DFT results

crystal	symmetry	system	observed	functional	remark	result
Mn2FeB2	P4/mbm	(101) surface, 7.7 Å film	-	HSE06 hybrid DFT	-	density of states within about 0.2 eV of the Fermi level 0.307 states/eV per atom; spin polarisation near the Fermi level 11.30 %; largest spin moment on one atom 3.635 μB
Fe6Pt3PdNi2	#123	Co_Fe center (site 1 of 3), Co doping level: 16.7%	-	DFT-LDA	-	density of states within about 0.4 eV of the Fermi level 0.954 states/eV per atom; spin polarisation near the Fermi level -45.73 %; net spin moment of the cell 17.8 μB; largest spin moment on one atom 2.726 μB
MgLa2GeO6	#148	C_O center, C doping level: 8.33%	-	r2SCAN meta-GGA	-	calculated gap between filled and empty levels 0.873 eV
NaLa2NbO6	#146	Ce_La center (site 2 of 2), site fraction 1/6	-	PBEsol+SOC	-	net spin moment of the cell 0.963 μB; largest spin moment on one atom 0.834 μB; largest orbital moment on one atom, in size 0.532 μB
orthorhombic cadmium diphosphide	-	Ti_Cd center, site fraction 1/8	-	r2SCAN+rVV10	-	net spin moment of the cell 2 μB; largest spin moment on one atom 1.365 μB
La2Rh3CuGa4	#115	In_Ga center (site 2 of 3), site fraction 1/16	-	DFT (PBEsol)	-	density of states within about 0.4 eV of the Fermi level 0.688 states/eV per atom
SrPdAg4	#216	Ag_Pd^0 center, 24-atom simulation cell	-	r2SCAN+rVV10	-	density of states within about 0.4 eV of the Fermi level 0.280 states/eV per atom
CdHg2Se3	Cc	(010) surface, 6.5 Å film	-	r2SCAN+SOC	doubtful: it includes the strain energy of another functional's geometry	surface energy 0.30 J/m²
Li5NbO5	C2/c	neutral Nb-on-Li antisite (site 1 of 3), 44-atom cell, from the pure elements	-	DFT (PBEsol)	-	formation energy 3.61 eV
Ta13Mo3	#38	V_Ta^0 center (site 5 of 7), tantalum-rich, 32 atoms/cell	-	DFT (PBEsol)	-	formation energy 3.60 eV
Mg4LaIr2 (100)	#136	12.6 Å thick film	-	DFT (PBEsol)	-	surface energy 1.37 J/m²
MnZnGa2	P4/mmm	Cu substituting for Zn, 1 in 8	-	r2SCAN+rVV10	-	substitution energy -0.21 eV
MnAl2Ga	#136	-	-	DFT-LDA	-	calculated band gap 0.00 eV
ordered In0.5Ga0.5N	#38	V_Ga^0 center (site 1 of 2), 32-atom simulation cell	-	r2SCAN+rVV10	-	net spin moment of the cell 3 μB; largest spin moment on one atom 0.662 μB
ScIrGa (10-10)	#189	18.2 Å thick film	-	r2SCAN+SOC	-	work function 3.54 eV
Sr2Cu3S4O	#44	-	-	MACE-MPA-0 (machine-learned potential)	-	highest zone-centre vibration of the computed cell 328.7 cm⁻¹
TiTa3Nb2C3	P3m1	W substituting for Ta (site 1 of 3), 1 in 12	-	HSE06 hybrid DFT	-	substitution energy 0.70 eV
Y7Au2Te2	Imm2	-	-	r2SCAN meta-GGA	-	lattice constant a 4.063 Å; lattice constant b 15.62 Å; lattice constant c 9.778 Å
FeCoNi2	P-3m1	(10-10) surface, 8.5 Å film	-	DFT-LDA	doubtful: it includes the strain energy of another functional's geometry	surface energy 3.04 J/m²
Pt3Cu2 (10-10)	#164	4.7 Å thick film	-	DFT-LDA	-	density of states within about 0.2 eV of the Fermi level 1.044 states/eV per atom
beta-magnesium molybdate	-	Cd_Mg center (site 2 of 2), site fraction 1/8	undoped MgMoO4 (C2/m): band gap 4.97 eV (single crystal, optical absorption edge)	vdW-DF-cx	-	calculated widest gap near the Fermi level 3.483 eV; calculated gap between filled and empty levels 3.483 eV
Ti3Sn	#221	Pb_Ti center, site fraction 1/24	-	r2SCAN meta-GGA	-	density of states within about 0.4 eV of the Fermi level 1.263 states/eV per atom
HfSnS4	-	P_S center (next to 1 Hf and 2 Sn) in a sheet, P doping level: 6.25%	-	HSE06 hybrid DFT	-	height between the outermost atoms 3.068 Å; mean distance from the doped site to its 3 nearest neighbours 2.613 Å; change in area per atom 1.632 %
Zr2VC	#194	-	-	HSE06 hybrid DFT	-	density of states within about 0.2 eV of the Fermi level 0.497 states/eV per atom; spin polarisation near the Fermi level 5.01 %; largest spin moment on one atom 2.173 μB